First-principles data

compound, symmetry, system, theory, result, experiment
AuAsS, Pca21, -, perturbation theory (r2SCAN), optical dielectric constant (AMSET input) 13.8, -
CaFe3Ti4O12, Im-3, -, "Meep, on r2SCAN+U with the gap of HSE06", extinction ratio of the wire-grid polariser at a wavelength of 365 nm 6.2 dB; transmission of the wire grid at 365 nm 85 %, -
Fe13Ir3, P4/mmm, -, DFT-r2SCAN, magnetization M 2.42 Bohr magnetons per atom, -
Zr3In, P63/mmc, -, "r2SCAN, with independent particles", "film extinction coefficient at 193 nm 2.17; n (film, λ = 193 nm) 1.91; thickness needed to block 193 nm light to OD 3 49 nm", -
Hg2Ge2AsP3, C2, -, DFT-HSE06, calculated smallest direct gap 0.50 eV; bandgap calculated with spin–orbit coupling (SOC) 0.48 eV; ρ 6.43 g cm⁻³; formation energy ΔE_cp relative to the most competing phases 7 meV per atom, -
BaMg2Se3, Immm, -, r2SCAN+rVV10, calculated E_gap 1.97 eV, -
barium monosilicide, Cmcm, -, optB86b-vdW, cell volume per atom 30.6 Å³ per atom, volume = 30.97 Å³/atom (diffraction)
ZrTiN, I41md, -, DFT-r2SCAN, cell volume per atom 14.6 Å³ per atom, -
BaZn3Al2, P6/mmm, -, DFT-r2SCAN, cell volume per atom 20.4 Å³ per atom, -
MgMnTe2, P-4m2, "temperature: 300, mass of: Mg, mass: 65.4", "Boltzmann equation in r2SCAN+rVV10, with Mg's mass set to 65.4", "mean relative phonon linewidth at 300 K (BTE, r2SCAN, one element's mass changed) 1.10 %; relative coherence contribution to the lattice thermal conductivity at 300 K (BTE, r2SCAN, one element's mass changed) 1.00 %; four-phonon contribution to the total scattering rate of heat-carrying phonons at 300 K with one element's mass modified (BTE, r2SCAN) 31.0 %; mean free path above which phonons carry half of the heat at 300 K (Boltzmann transport equation, r²SCAN, altered mass for one element) 166.8 nm", -
Sc2Ru12P7, P-6, -, DFT-PBEsol, ω_ln 23.1 meV; intrinsic London penetration depth 121 nm; ξ_clean 222 nm; λ⟨ω²⟩ 367 meV², -
CuMnO2, C2/m, -, "PBEsol, on the structure from r2SCAN", PBEsol high-frequency dielectric constant 10.98, -
TbCd3, P63/mmc, -, DFT-r2SCAN, compression modulus 64 GPa, -
SrZnBi2, I4/mmm, (105) surface, DFT-r2SCAN, electron work function 3.67 eV, -
Ti4Zn2O, C2/m, "wavelength: 555, thickness: 200", DFT-PBEsol, CIELAB b* 2; C* value in CIELAB colour space 3; solar absorptance of a flat surface 44 %; light transmittance τ_v of a layer of thickness 200 nm under daylight illumination 0.00 %; width of the photon-energy interval showing hyperbolic behaviour 0.00 eV; reflectance difference between polarizations at 555 nm 7 points, -
Hg6Sb5Br7, Pa-3, -, r2SCAN+rVV10, G 10 GPa; Young's modulus of elasticity 29 GPa, -
rubidium rhodizonate, C2/m, -, a fit to the RPA's screening (on r2SCAN's bands), range-separation parameter μ 1.29 Å⁻¹, -
Ba4N2Cl5, Immm, -, vdW-DF3-opt2, magnetization M 0.00 Bohr magnetons per atom, -
Y2Te, I4/mmm, -, r2SCAN+rVV10, cell volume per atom 27.3 Å³ per atom, -
Pd14GaSn, P4/mmm, -, DFT-r2SCAN, cell volume per atom 15.1 Å³ per atom, -
AcPt3, P63/mmc, -, DFT-r2SCAN, magnetization M 0.00 Bohr magnetons per atom, -
AgZn2GaO4, I-42m, -, "a photodiode's simulation (drift-diffusion, with HSE06's gap and carriers and r2SCAN's spectrum)", product of 3 dB bandwidth and QE 0.00 GHz; QE at 980 nm 0.00 %, -
CaZn2P2, P-3m1, -, r2SCAN+rVV10, G 51 GPa; Young's modulus of elasticity 126 GPa, -
WRu4Ga3, R-3m, -, "the Boltzmann equation for a metal (on r2SCAN's electron-phonon coupling, with PBEsol's spin-orbit correction)", "electron mean free path λ at 300 K (r2SCAN, with any SOC correction) 10.4 nm; r2SCAN electron-phonon resistivity at 300 K, SOC-corrected where applicable 20.10 μΩ-cm; r2SCAN resistivity of a square wire of width 8 nm at 300 K, including any spin-orbit correction 39.3 μΩ-cm; r2SCAN Drude scattering time τ of electrons at 300 K, including any SOC correction 21.0 fs; electrical resistivity anisotropy ratio (max/min) 1.52; electron-phonon resistivity at 300 K along the direction of highest conductivity 17.81 μΩ-cm", -